First-principles data

tetragonal AgIn2Sn2 (space group I4mm, #107)
functional: GGA-PBEsol
lowest optical-branch frequency at the BZ center (negative for an imaginary mode): 23.17 cm^-1

cubic Ca6TiO8 (space group Fm-3m, #225)
functional: GGA-PBE
harmonic mean of the directional hole effective masses: 1.193 mₑ

Sc3GaAl4N8 (space group R-3m)
functional: PET-MAD-S 1.6+D3(BJ) (machine-learned potential)
formation energy from the elements: -1.63 eV per atom

double perovskite Ba2CaOsO6, (111) in-plane biaxial strain of +1.5%
functional: PET-OMat-S (machine-learned potential)
E(ε) − E(0): 3.746 meV per atom
mean biaxial stress (tension positive): 2.597 GPa

tetragonal ordered Mg0.2Zn0.8O (space group I-4, #82)
functional: MACE-MPA-0 (machine-learned potential)
volume: 12.4 Å³ per atom

δ-NbN
functional: rev-vdW-DF2
volume: 10.7 Å³ per atom
measured: volume = 10.47 Å³/atom (diffraction)

orthorhombic Ti2RuIrO8 (space group Cmm2, #35)
functional: LDA
total magnetic moment per atom: 0.00 Bohr magnetons per atom

monoclinic HfNbSe4 (space group P2/m, #10), pressurized to 2 GPa
functional: AM05
electronic density of states near the Fermi level (within about 0.2 eV): 0.423 states/eV per atom

2H-SiC (space group P63mc), +2% biaxial strain in the (0001) plane
functional: EDIP (force field)
volume: 10.7 Å³ per atom
measured: unstrained SiC (P63mc): volume = 10.34 Å³/atom (diffraction)

wurtzite GaN, +1% uniaxial strain parallel to [0001]
functional: GW (G0W0@PBE)
calculated min. direct gap: 3.024 eV
measured: unstrained GaN (P63mc): band gap = 3.34 eV

monoclinic LiAgTaNbO6 (space group C2, #5)
functional: optB88-vdW
formation energy from the elements: -2.54 eV per atom

tetragonal LiAlBr4 (space group P-4m2, #115)
functional: PBE+D3(BJ)
density ρ: 3.988 g/cm³
average nearest-neighbour interatomic distance: 2.491 angstrom
a: 4.339 angstrom
c: 7.819 angstrom
average distance from the Br site to its 2 nearest neighbors: 2.491 angstrom